Within DFT-HSE06, a (010) slab of wolframite-type gallium niobate (5.6 Å thick) (remark: doubtful: the cells may differ in a second way, such as a distortion that only some of them made, so their differences needn't come from the stated change) is found to have a CBM depth below vacuum of 3.22 eV.
Within DFT (LDA), a (100) slab of lanthanum(III) selenide (La<sub>2</sub>Se<sub>3</sub>) (P2<sub>1</sub>/m) (8.2 Å thick) is found to have a CBM depth below vacuum of 4.21 eV.
Within mBEEF, a (11-20) slab of CdAl<sub>4</sub>Sb<sub>4</sub>S (R3m) (6.5 Å thick) is found to have a CBM depth below vacuum of 4.79 eV.
O substituting for S in a sheet of BiSF (25% O) was studied in DFT-PBEsol (remark: doubtful), where its CBM depth below vacuum equals 5.27 eV.
Within DFT-PBEsol, a (100) slab of Ba<sub>2</sub>HgPSb (P2<sub>1</sub>/m) (7.6 Å thick) is found to have a CBM depth below vacuum of 2.67 eV.
A (11-20) slab of ordered LaP<sub>0.5</sub>As<sub>0.5</sub> (R-3m) (8.5 Å thick) was studied in DFT-HSE06 (remark: doubtful: this k-mesh is coarse for a metal), where its CBM depth below vacuum equals 3.05 eV.
A sheet of epsilon-InSe (P-6m2) (2 layers) was studied in DFT (LDA), where its CBM depth below vacuum equals 4.85 eV. As measured, InSe (layered, R3m) has an electron affinity of 4.45 eV (few layers).
Within DFT-HSE06, a (10-10) slab of beta-tellurium trioxide (7.2 Å thick) is found to have a CBM depth below vacuum of 7.03 eV.
Within DFT-r2SCAN, a (100) slab of ordered Cd<sub>0.8</sub>Hg<sub>0.2</sub>Se (I-4m2) (8.6 Å thick) is found to have a CBM depth below vacuum of 4.40 eV.
The (11-20) surface of KBS2 (R-3c) (7.8 Å film) was studied in HSE12s, where its CBM depth below vacuum equals 0.88 eV.
Within HISS+SOC, a (010) slab of CaLaAgTe<sub>3</sub> (P2<sub>1</sub>/m) (6.5 Å thick) is found to have a CBM depth below vacuum of 3.63 eV.
Within DFT-r2SCAN, a (100) slab of inverse trirutile Cr<sub>2</sub>WO<sub>6</sub> (4.6 Å thick) (remark: not the ground state) is found to have a CBM depth below vacuum of 5.12 eV.
Within WC, a (100) slab of BaMgS<sub>2</sub> (Pmmn) (12.5 Å thick) is found to have a CBM depth below vacuum of 2.15 eV.
A (110) slab of BaCaZnAs<sub>2</sub> (Cmc2<sub>1</sub>) (8.4 Å thick) was studied in DFT-r2SCAN, where its CBM depth below vacuum equals 1.63 eV.
The (001) surface of CoVO4 (C2/m) (11.8 Å film) was studied in r²SCAN+rVV10, where its CBM depth below vacuum equals 5.62 eV.
Within SG4, a (11-20) slab of CsLaTe<sub>2</sub> (R3m) (4.7 Å thick) is found to have a CBM depth below vacuum of 2.37 eV.
Within r²SCAN+D3(BJ), a (101) slab of CsCuF<sub>3</sub> (P4/mbm) (10.0 Å thick) is found to have a CBM depth below vacuum of 5.10 eV.
A 2D slab of Sb<sub>2</sub>SeTe<sub>2</sub> was studied in HISS, where its CBM depth below vacuum equals 4.57 eV.
Within DFT-PBEsol, a (11-20) slab of LiMgH<sub>3</sub> (R-3) (7.4 Å thick) is found to have a CBM depth below vacuum of 2.18 eV.
A (100) slab of In<sub>5</sub>N<sub>2</sub>PAs<sub>2</sub> (Imm2) (3.9 Å thick) was studied in DFT (LDA), where its CBM depth below vacuum equals 4.08 eV.
Within EV93, a (010) slab of M'-dysprosium tantalate (5.4 Å thick) (remark: not the ground state) is found to have a CBM depth below vacuum of 5.21 eV.
Within DFT-HSE06, a (11-20) slab of BaGaSnH (P3m1) (11.3 Å thick) is found to have a CBM depth below vacuum of 3.18 eV.
Within DFT-HSE06, a (010) slab of Ba<sub>3</sub>Zn<sub>2</sub>P<sub>4</sub> (C2/m) (8.6 Å thick) is found to have a CBM depth below vacuum of 2.31 eV.
Within DFT-PBEsol, the (100) surface of Cs2SnCl2At2 (I4/mmm) (13.9 Å film) is found to have a CBM depth below vacuum of 2.97 eV.
Within DFT-r2SCAN, a neutral Se vacancy in a sheet of Bi2S2Se (35-atom cell) is found to have a CBM depth below vacuum of 4.88 eV.
Within PBEsol+D3, a (110) slab of ordered MgS<sub>0.5</sub>Se<sub>0.5</sub> (I-42d) (8.2 Å thick) is found to have a CBM depth below vacuum of 3.16 eV.
Within r²SCAN+D3(BJ), a (010) slab of gallium tantalate (GaTaO<sub>4</sub>) (Pbcn) (11.6 Å thick) is found to have a CBM depth below vacuum of 3.61 eV.
A (11-20) slab of ordered In<sub>0.2</sub>Al<sub>0.8</sub>P<sub>0.8</sub>As<sub>0.2</sub> (R3m) (7.9 Å thick) was studied in DFT-HSE06, where its CBM depth below vacuum equals 4.02 eV.
A (11-20) slab of cesium hexafluoroaurate (CsAuF<sub>6</sub>) (R-3m) (4.0 Å thick) was studied in DFT-r2SCAN, where its CBM depth below vacuum equals 6.16 eV.
Within DFT-PBEsol, the (100) surface of BaNiO2 (Cmcm) (5.6 Å film) is found to have a CBM depth below vacuum of 2.04 eV.
Within HSE06@PBE, a 2D slab of ordered W<sub>0.5</sub>Mo<sub>0.5</sub>S<sub>0.5</sub>Se<sub>1.5</sub> (Pm) (N = 2 layers) (remark: doubtful) is found to have a CBM depth below vacuum of 3.97 eV.
Within DFT-r2SCAN, a (100) slab of Sr<sub>2</sub>Ti<sub>2</sub>As<sub>2</sub>OF<sub>2</sub> (I4/mmm) (4.0 Å thick) is found to have a CBM depth below vacuum of 3.13 eV.